Calculated properties

## Mg1 P2 Sn1 in No. 122
hybrid DFT (HSE06) results
computed smallest valence-to-conduction band separation at the same k-point: 2.15 eV

## CuCd2AlS4 in I-4
hybrid DFT (HSE06) results
computed smallest valence-to-conduction band separation at the same k-point: 2.22 eV
computed electronic band gap Eg with SOC included: 2.21 eV
calculated density: 4.22 g/cc
energy relative to the most stable decomposition products: 9 meV per atom

## MgZrO3 (magnesium zirconate) in No. 161
hybrid DFT (HSE06) results
computed smallest valence-to-conduction band separation at the same k-point: 6.53 eV
computed electronic band gap Eg with SOC included: 6.49 eV
calculated density: 4.75 g/cc
energy relative to the most stable decomposition products: 42 meV per atom

## F1 Nb1 O4 Zr1 in No. 17
r²SCANh results
computed smallest valence-to-conduction band separation at the same k-point: 4.54 eV
calculated density: 4.79 g/cc
energy relative to the most stable decomposition products: 36 meV per atom

## Be1 O2 Zn1 in No. 122
hybrid DFT (HSE06) results
computed smallest valence-to-conduction band separation at the same k-point: 4.60 eV

## B6 Ca1 Hf1 O18 Sr6 in No. 148
hybrid DFT (HSE06) results
computed smallest valence-to-conduction band separation at the same k-point: 6.50 eV
computed electronic band gap Eg with SOC included: 6.45 eV

## Hg1 P1 in No. 12
hybrid DFT (HSE06) results
computed smallest valence-to-conduction band separation at the same k-point: 1.27 eV
computed electronic band gap Eg with SOC included: 0.46 eV

## Sr3Ga2N4 in Pnna
hybrid DFT (HSE06) results
computed smallest valence-to-conduction band separation at the same k-point: 2.82 eV
computed electronic band gap Eg with SOC included: 2.81 eV

## ilmenite-type MgGeO3 in R-3
hybrid DFT (HSE06) results
computed smallest valence-to-conduction band separation at the same k-point: 6.15 eV
computed electronic band gap Eg with SOC included: 6.00 eV
calculated density: 4.97 g/cc
energy relative to the most stable decomposition products: 14 meV per atom
measured: density 4.97 g/cm³ (ilmenite); MgGeO3 (Pbca): optical gap 5.68 eV (polycrystal, 295 K, diffuse reflectance)

## Sr2NiUO6 in P21/c
HSEsol results
computed smallest valence-to-conduction band separation at the same k-point: 3.28 eV
calculated density: 7.18 g/cc
energy relative to the most stable decomposition products: 29 meV per atom

## Ca1 O9 V4 in No. 85
r²SCAN+U results
computed smallest valence-to-conduction band separation at the same k-point: 2.33 eV

## Ag2ZnSnS4 in I-4
hybrid DFT (HSE06) results
computed smallest valence-to-conduction band separation at the same k-point: 1.64 eV
computed electronic band gap Eg with SOC included: 1.63 eV

## hexagonal yttrium indium oxide in No. 185
hybrid DFT (HSE06) results
computed smallest valence-to-conduction band separation at the same k-point: 3.91 eV
calculated density: 6.00 g/cc
energy relative to the most stable decomposition products: 1 meV per atom

## La2SnO5 in Pnma
hybrid DFT (HSE06) results
computed smallest valence-to-conduction band separation at the same k-point: 4.70 eV
calculated density: 6.08 g/cc
energy relative to the most stable decomposition products: 34 meV per atom

## cubic SrTiO3 in Pm-3m
hybrid DFT (HSE06) results
computed smallest valence-to-conduction band separation at the same k-point: 3.71 eV
measured: smallest direct gap 3.85 eV (spectroscopic ellipsometry at room temperature)

## Br8 Ga2 Ge1 in No. 12
hybrid DFT (HSE06) results
computed smallest valence-to-conduction band separation at the same k-point: 3.80 eV

## Ba1 K5 P4 Ta1 in No. 9
hybrid DFT (HSE06) results
computed smallest valence-to-conduction band separation at the same k-point: 1.96 eV
computed electronic band gap Eg with SOC included: 1.89 eV
calculated density: 2.97 g/cc
energy relative to the most stable decomposition products: -50 meV per atom

## Bi1 K2 Rb1 Se3 in No. 198
hybrid DFT (HSE06) results
computed smallest valence-to-conduction band separation at the same k-point: 2.99 eV
computed electronic band gap Eg with SOC included: 2.59 eV

## Mg1 O6 W2 in No. 31
r²SCAN+U+rVV10 results
computed smallest valence-to-conduction band separation at the same k-point: 1.06 eV

## Co1 La3 O7 in No. 63
r²SCANh results
computed smallest valence-to-conduction band separation at the same k-point: 0.73 eV
calculated density: 6.44 g/cc
energy relative to the most stable decomposition products: 127 meV per atom

## CaFe2O4-type BaGd2O4
hybrid DFT (HSE06) results
computed smallest valence-to-conduction band separation at the same k-point: 4.70 eV
calculated density: 7.58 g/cc
energy relative to the most stable decomposition products: -18 meV per atom

## orthorhombic calcium stannate
hybrid DFT (HSE06) results
computed smallest valence-to-conduction band separation at the same k-point: 4.29 eV
computed electronic band gap Eg with SOC included: 4.19 eV
measured: band gap 4.4 eV (powder, diffuse reflectance)

## double perovskite Sr2MgTeO6 in No. 87
hybrid DFT (HSE06) results
computed smallest valence-to-conduction band separation at the same k-point: 4.64 eV

## Al2 Ga1 In1 O6 in No. 8
hybrid DFT (HSE06) results
computed smallest valence-to-conduction band separation at the same k-point: 4.71 eV

## As1 S5 Te1 in No. 1
hybrid DFT (HSE06) results
computed smallest valence-to-conduction band separation at the same k-point: 2.34 eV
computed electronic band gap Eg with SOC included: 2.26 eV

## perovskite BaZrS3 in Pnma
hybrid DFT (HSE06) results
computed smallest valence-to-conduction band separation at the same k-point: 1.82 eV
computed electronic band gap Eg with SOC included: 1.77 eV
measured: band gap 1.73 eV (perovskite, direct, UV-Vis and photoluminescence), band gap 1.85 eV (distorted perovskite, ceramic, optical measurement)

## AlVO4 (aluminum vanadate) in No. 63
hybrid DFT (HSE06) results
computed smallest valence-to-conduction band separation at the same k-point: 4.88 eV
calculated density: 3.65 g/cc
energy relative to the most stable decomposition products: 32 meV per atom

## Ba2P2Se6 (barium hexaselenohypodiphosphate) in No. 14
hybrid DFT (HSE06) results
computed smallest valence-to-conduction band separation at the same k-point: 3.22 eV
computed electronic band gap Eg with SOC included: 3.15 eV

## Ga2 Ge1 Mg1 N4 in No. 31
hybrid DFT (HSE06) results
computed smallest valence-to-conduction band separation at the same k-point: 3.64 eV
computed electronic band gap Eg with SOC included: 3.64 eV
calculated density: 5.27 g/cc
energy relative to the most stable decomposition products: 3 meV per atom

## Ba2 Bi1 La1 O6 in No. 12
hybrid DFT (HSE06) results
computed smallest valence-to-conduction band separation at the same k-point: 3.88 eV
computed electronic band gap Eg with SOC included: 3.61 eV
calculated density: 7.07 g/cc
energy relative to the most stable decomposition products: -55 meV per atom
measured: optical gap 1.77 eV (monoclinic double perovskite, powder, diffuse reflectance), band gap 1.6 eV (optical absorption)

## Hf(CN2)2 (hafnium carbodiimide) in No. 60
hybrid DFT (HSE06) results
computed smallest valence-to-conduction band separation at the same k-point: 4.16 eV
computed electronic band gap Eg with SOC included: 4.12 eV

## GdScO3 in Pnma
hybrid DFT (HSE06) results
computed smallest valence-to-conduction band separation at the same k-point: 6.18 eV